Simulation summary

In experiments on Zn3As2 (P42/nmc), the formation enthalpy is -136 kJ/mol, or -0.282 eV/atom. At the rVV10 level, zinc arsenide (P4$_2$/nmc, tetragonal) shows an energy of formation of -0.1 eV/atom.
At the MS2 level, Hg3AsS4Cl (P63mc) shows an energy of formation of -0.3 eV/atom.
As measured, CdS (F-43m) has a formation enthalpy of -147.6 kJ/mol (powder, 298 K, oxide melt drop solution calorimetry). At the BLYP level, zinc-blende cadmium sulfide shows an energy of formation of -0.7 eV/atom.
In the lab, CaI2 (P-3m1) shows a formation enthalpy of -535.9 kJ/mol (298 K). At the revPBE+D3 level, CaI2 (P-3m1) shows an energy of formation of -1.7 eV/atom.
At the optB88-vdW level, Nb$_3$Au (Pm$\bar{3}$n, cubic) shows an energy of formation of -0.1 eV/atom.
According to RPBE, Ba2GaSe4 (P21/c) has an energy of formation of -1.4 eV/atom.
According to RPBE, NZP-type RbTi$_2$(PO$_4$)$_3$ has an energy of formation of -2.4 eV/atom.
According to HSE06, Na$_3$Li(SO$_4$)$_2$·6H$_2$O (R3c, rhombohedral) has an energy of formation of -1.4 eV/atom.
When CuN3 (I41/a) is measured, the formation enthalpy is 66.7 kcal/mol (298 K). At the SCAN level, CuN3 (I41/a) shows an energy of formation of 0.6 eV/atom.
When Lu2O3 (Ia-3) is measured, the formation enthalpy is -1878 kJ/mol (C-type). According to HSEsol, cubic lutetium oxide has an energy of formation of -3.8 eV/atom.
At the MS2 level, TlCr$_5$Se$_8$ (C2/m, monoclinic) shows an energy of formation of -0.7 eV/atom.
As measured, ScRh3 (Pm-3m) has a formation enthalpy of -206.8 kJ/mol (powder, direct synthesis calorimetry). According to r²SCAN0, ScRh$_3$ (Pm$\bar{3}$m, cubic) has an energy of formation of -0.8 eV/atom.